Compound, Space group, Case, Method, Remark, Result, lab value
CaSrMn₂O₆, P4/mmm, -, DFT-LDA, not the ground state, highest spin moment of any atom 2.445 μ_B, -
Pd2LiBi, Fm-3m, -, GGA-PBEsol, -, length of lattice vector a 6.446 Å; D_calc 10.63 g/cm^3; mean distance to the closest neighbouring atom 2.791 Å, -
Pb₃GeO₄, Cm, -, GGA-PBE, doubtful: it includes the strain energy of another functional's geometry, E_form -1.1 eV/atom, -
3R-tungsten disulfide, R3m, -1.5% biaxial strain in the (0001) plane, PBE+D3(BJ), -, E_strain 7.807 meV per atom; mean in-plane stress σ_∥ (positive = tensile) -4.795 GPa, -
AgLiS, Cmcm, -, HSE06@PBE, -, calculated min. direct gap 2.736 eV, -
Cs₂SnBrClI₄, I4mm, -, GGA-PBE, -, m_e* 0.38 m_e, -
ordered Ge₀.₅Si₀.₅O₂, C222₁, +3% biaxial strain in the (001) plane, PBEsol+D3(BJ), -, E_strain 2.773 meV per atom; mean in-plane stress σ_∥ (positive = tensile) 1.506 GPa, -
chalcopyrite copper gallium diselenide, I-42d, at 2 GPa, PET-OMat-S (machine-learned potential), -, lowest zone-center optical phonon frequency (negative if imaginary) 56.39 cm^-1, -
BaSrCr₂O₆, P6₃/mmc, -, PBE+U, -, atomic volume 13 A^3/atom, -
ordered Si₀.₅Ge₀.₂Sn₀.₃, Cm, +3% biaxial strain in the (001) plane, PET-OMat-S (machine-learned potential), -, E_strain 14.15 meV per atom; mean in-plane stress σ_∥ (positive = tensile) 2.891 GPa, -
HfTiNbN3, Cmcm, -, GGA-PBEsol, -, D_calc 9.564 g/cm^3; mean distance to the closest neighbouring atom 2.157 Å; length of lattice vector a 4.370 Å; b lattice parameter 13.12 Å; unit-cell edge length c 4.375 Å, -
barium zirconate, Cmmm, on the lattice of PbZrO3, HSE06@PBE, -, calculated min. direct gap 5.202 eV, "unstrained BaZrO3 (cubic perovskite, Pm-3m): smallest direct gap 4.86 eV (UV-visible transmittance)"
demicheleite-(Cl) (bismuth sulfochloride), Pnma, "-4.5% uniaxial strain along [010], other dimensions held", DFT-LDA, -, calculated min. direct gap 1.885 eV, unstrained BiSCl (Pnma): band gap 1.89 eV (experimental value quoted from Springer Materials)
CrReO₆, P4/mmm, -, GGA-PBE, -, DOS at the Fermi level 0.316 states/eV per atom, -
cubic perovskite KZnF3, Pm-3m, -2.4% uniaxial strain along [001], r2SCAN meta-GGA, -, E_strain 2.966 meV per atom; uniaxial stress (tension positive) -3.070 GPa, -
WPtS4, -, sheet, GGA-PBEsol, -, E_form -0.4 eV/atom, -
gallium telluride, -, freestanding sheet, HSE06@PBE, -, electron affinity 3.4 eV, -
Zr3Ti4N7, C2/m, -0.8% uniaxial strain along [001], PET-OMAD-S (machine-learned potential), -, atomic volume 10 A^3/atom, -
InLi₃H₈N₄, I-4, -, vdW-DF-C09, -, calculated E_g 1.3 eV, -
Y₆InC₂Pb, P4/mmm, -, PET-OMAD-S (machine-learned potential), -, lowest zone-center optical phonon frequency (negative if imaginary) 69.98 cm^-1, -
HfVO4, P21, no spin, HSE06 hybrid DFT, "doubtful: the k-points may have missed a band edge, or a crossing of bands", calculated E_g 0.5 eV, -
Cr₂CoTl, Fm-3m, -, GGA-PBE, -, E_form 0.7 eV/atom, -
Mo₂ReS₆, Cm, -1.5% biaxial strain in the (001) plane, PBE+D3(BJ), -, maximum first-shell Mo–neighbour separation r_max 2.413 Å; ε_⊥ (normal to the (001) plane) 1.127 %, -
Sr₂TiSnO₆, Fm-3m, +1% biaxial strain in the (001) plane, r2SCAN meta-GGA, -, calculated E_g 3.5 eV, -
Zr₂GeSiO₈, Cmm2, -, GGA-PBE, -, atomic volume 11 A^3/atom, -
Fe₂Co₃PtNi₂, Pmmm, -2% biaxial strain in the (001) plane, GGA-PBEsol, -, length of lattice vector a 3.512 Å; b lattice parameter 3.526 Å; unit-cell edge length c 7.165 Å; D_calc 11.25 g/cm^3; mean distance to the closest neighbouring atom 2.462 Å; shortest Ni–neighbor distance in the first coordination shell 2.468 Å, -
Sc₂Se₂Te, R3m, -1% biaxial strain in the (0001) plane, PBE+D3(BJ), -, ε_⊥ (normal to the (0001) plane) 0.546 %, -
KLi₄NbO₅, P-1, -, GGA-PBEsol, doubtful, hole eff. mass (directional harmonic avg.) 2.474 m_e, -
hafnium disulfide, -, "freestanding sheet, -1.5% biaxial strain in its plane", r2SCAN meta-GGA, -, E_strain 6.838 meV per atom; mean in-plane stress (σ_xx + σ_yy)/2 (negative in compression) -1.674 N/m, -
ordered Hf₀.₅Ti₀.₅S₃, -, "freestanding sheet, -2% biaxial strain in its plane", HSE06 hybrid DFT, doubtful, electron affinity 4.9 eV, -
CuPt-ordered InP₀.₅As₀.₅, -, -, PBE0, -, calculated E_g 1.3 eV, -
Mg2PCl, P-6m2, -, GGA-PBEsol, doubtful, hole eff. mass (directional harmonic avg.) 0.623 m_e, -